Computed values

| formula | symmetry | case | functional | remark | result | measured |
|---|---|---|---|---|---|---|
| monoclinic Sn2SiGe3N8 | Cm, monoclinic | - | PET-OMAD-S (machine-learned potential) | without LO-TO splitting | ω_max(Γ) 863 cm^-1 | - |
| RbLiAu2 | P4/mmm | - | BLYP | doubtful | mean carrier speed at the Fermi energy 6.145 10⁵ m/s | - |
| trigonal ordered Ga0.5Al0.5P | P3m1, trigonal | - | RPBE | - | volume 21.3 Å3/atom | - |
| cubic caesium silver bismuth chloride | Fm-3m, cubic | at 4 GPa | GGA-PBEsol | - | volume 27.6 Å3/atom | Cs2AgBiCl6 (Fm-3m) at ambient pressure: volume 31.43 Å³/atom (293 K, diffraction) |
| trigonal LaAlP2 | P3m1, trigonal | - | GGA-PBEsol | - | directionally averaged hole effective mass (harmonic mean) 0.471 m0 | - |
| tetragonal NiCu8Sn3 | I-4m2, tetragonal | - | GGA-PBEsol | - | volume 13.7 Å3/atom | - |
| lautite (CuAsS) | - | - | r²SCAN | - | volume 19.3 Å3/atom | volume 19.37 Å³/atom (diffraction) |
| MoGeSi | I4mm | +1.5% biaxial strain in the (001) plane, other dimensions held | GGA-PBEsol | - | mean NN distance 2.625 Å; minimum first-shell distance around Mo 2.652 Å; longest Mo bond length in the first coordination shell 2.738 Å | - |
| Nb4AsP3 | Pmm2 | -1.5% uniaxial strain along [010] | GGA-PBEsol | - | lattice constant a 3.355 Å; b-axis lattice constant 3.307 Å; unit-cell parameter c 11.44 Å; theoretical density 7.061 g/cm³; mean NN distance 2.525 Å; minimum first-shell distance around P 2.513 Å | - |
| t-elemental selenium | - | - | r2SCAN+D3(BJ) | - | unit-cell parameter c 5.021 Å; theoretical density 4.855 g/cm³; mean NN distance 2.384 Å; minimum first-shell distance around Se 2.384 Å; longest Se bond length in the first coordination shell 2.384 Å | a = 4.364, c = 4.959 Å (trigonal A8, 298 K), density 4.79 g/cm³ (hexagonal (metallic)) |
| Zn2SSe | P-4m2 | - | Stillinger-Weber (force field) | - | energy per atom referenced to the P3m1 structure 0.32 meV atom⁻¹ | - |
| hexagonal zinc telluride | P6_3mc, hexagonal | - | HSE03 | - | theoretical E_g 2.11 eV | ZnTe (P63mc): band gap 2.3 eV (nanostructure, micro-photoluminescence of single nanowires at room temperature) |